Within r2SCAN, Sr2LaTe3 [I4/mmm] is found to have a magnetic moment per atom of 0.00 μ_B/atom.

Within rev-vdW-DF2, Bi₂TeI [No. 166] is found to have a density of 7.41 g/cm^3, a decomposition energy ΔEd (compound minus competing phases) of 7 meV/atom and a N(EF) of 0.02 per eV per atom.

KZnSO₄F [No. 85] was studied in r2SCAN, where its volume per atom equals 15.7 Å³/atom.

lanthanum copper oxysulfide [No. 129] (temperature: 300, bands: hse06, carriers: holes, doping: 19) was studied in phonons at Γ and the response to a field (r²SCAN), where its total (electronic + ionic) dielectric constant passed to AMSET equals 20.8 and its effective polar-mode energy Epo equals 39 meV.

Nb₂Sn₃ZnBa₆O₁₈ [No. 139] was studied in r2SCAN, where its bulk elastic modulus equals 149 GPa.

Within HSE06, NaSbTe₂ [No. 9] is found to have a calculated electronic band gap of 0.77 eV. When NaSbTe2 (alloy, Fm-3m) is measured, the band gap is 0.47 eV.

CaY3ScSi3 [P-31m] was studied in r2SCAN, where its volume per atom equals 24.0 Å³/atom.

Within HSE06, Sn₃RbSbTe₅ [No. 8] is found to have a calculated electronic band gap of 0.37 eV.

NbTaBaO₆ [No. 174] was studied in PBEsol, where its calculated electronic band gap equals 3.86 eV.

Within r2SCAN, lithium tetrahydroberyllate [No. 31] is found to have a static relative permittivity of 5.9.

monoclinic indium monoselenide was studied in r²SCAN+rVV10, where its highest hole effective mass in any crystal direction equals 1.14 m₀, its separation ΔE between the top valence band and the next lower band at the hole band edge equals 1.24 eV, its smallest vertical gap to the next band up among states near the conduction band edge equals 1.17 eV, its minimum VB1–VB2 splitting over states near the VBM equals 0.88 eV and its heavier-carrier mean m* equals 0.34 m₀. When InSe (hexagonal) is measured, the hole mass is 0.5 m_e (in the basal plane).

Within r2SCAN, Cd₂LaSbO₆ [No. 86] is found to have a formation energy from the elements of -2.08 eV atom⁻¹.

PbSrCs₂F₆ [No. 87] was studied in HSE06, where its calculated direct gap Eg^dir equals 6.49 eV.

Within r2SCAN, cesium tin(IV) iodide double perovskite is found to have a magnetic moment per atom of 0.00 μ_B/atom.

Within r²SCAN+rVV10, Sn₂GaBr₅ [No. 60] is found to have a volume per atom of 29.8 Å³/atom.

Ag₄Mg₂BaGe₂ [No. 123] was studied in PBEsol, where its magnetic moment per atom equals 0.00 μ_B/atom.